{"compound": "hexagonal NiSe", "space_group": "P63/mmc", "method": "LAK", "DOS near E_F (about ±0.2 eV) [states/eV per atom]": 0.610}
{"compound": "L12 TiPd3", "space_group": "Pm-3m", "system": "on the lattice of TiZn3", "method": "DFT-PBE", "remark": "doubtful", "DOS near E_F (about ±0.2 eV) [states/eV per atom]": 0.354}
{"compound": "BKNiO3", "space_group": "P212121, no. 19", "method": "PBE+U", "net spin moment [Bohr magnetons per atom]": 0.0}
{"compound": "Co6Ge5SiZr", "space_group": "P6mm, no. 183", "system": "-3% biaxial strain parallel to (0001)", "method": "MACE-MPA-0 (machine-learned potential)", "mean atomic volume [Å^3/atom]": 13}
{"compound": "AlAs2Ga2P", "space_group": "Imm2, no. 44", "method": "GFN1-xTB (tight binding)", "remark": "without LO-TO splitting", "ω_max(Γ) [1/cm]": 379}
{"compound": "HfO4Sn", "space_group": "Cmmm, no. 65", "method": "DFT-PBE", "frequency of the lowest Γ-point optical mode (negative values denote imaginary frequencies) [1/cm]": 117.2, "mean electronic dielectric constant ε_∞": 4.527}
{"compound": "lead zirconate titanate 50/50", "space_group": "P4mm, no. 99", "method": "MACE-MPA-0 (machine-learned potential)", "remark": "doubtful: it relaxed to a cell whose proportions differ from the given one's by over 8%", "mean atomic volume [Å^3/atom]": 15}
{"compound": "NbSi2W", "space_group": "Pmc21, no. 26", "method": "DFT (r2SCAN)", "DOS near E_F (about ±0.2 eV) [states/eV per atom]": 0.597}
{"compound": "ScAlO3", "space_group": "I4/mcm", "method": "DFT-PBEsol", "remark": "doubtful", "harmonic average of the effective mass of holes over crystal directions [m0]": 1.084}
{"compound": "L10 FePt", "space_group": "P4/mmm", "system": "-1.6% biaxial strain in the (001) plane", "method": "SevenNet-0 (machine-learned potential)", "energy difference ΔE with respect to the unstrained lattice [meV atom⁻¹]": 6.088, "average in-plane normal stress (+ tensile, − compressive) [GPa]": -4.602}
{"compound": "FeRu", "space_group": "Pm-3m, no. 221", "system": "+1% biaxial strain parallel to (001)", "method": "DFT (r2SCAN)", "DOS near E_F (about ±0.4 eV) [states/eV per atom]": 0.926, "max. atomic spin moment m_s [μB]": 2.916}
{"compound": "C5Si3Sn2", "space_group": "R3m, no. 160", "method": "MACE-MPA-0 (machine-learned potential)", "bulk modulus B [GPa]": 167}
{"compound": "B2 HfCo", "space_group": "Pm-3m", "expt.": "volume 15.84 Å³/atom (diffraction)", "method": "CHGNet 0.3.0 (machine-learned potential)", "remark": "not the ground state", "mean atomic volume [Å^3/atom]": 16}
{"compound": "Ga3AlAsP2Sb", "space_group": "Pm", "method": "HSE06@PBE", "computed E_g [eV]": 1.1}
{"compound": "GeSi3", "space_group": "P3m1, no. 156", "system": "+2.4% biaxial strain parallel to (0001)", "expt.": "Si0.75Ge0.25 (diamond-type random alloy, Fd-3m): highest zone-centre phonon 502 cm⁻¹ (film, 300 K, Raman scattering)", "method": "Tersoff (force field)", "remark": "without LO-TO splitting", "ω_max(Γ) [1/cm]": 499}
{"compound": "Au5Rb", "space_group": "P6/mmm, no. 191", "expt.": "volume 21.30 Å³/atom (diffraction)", "method": "DFT-PBE", "mean atomic volume [Å^3/atom]": 23}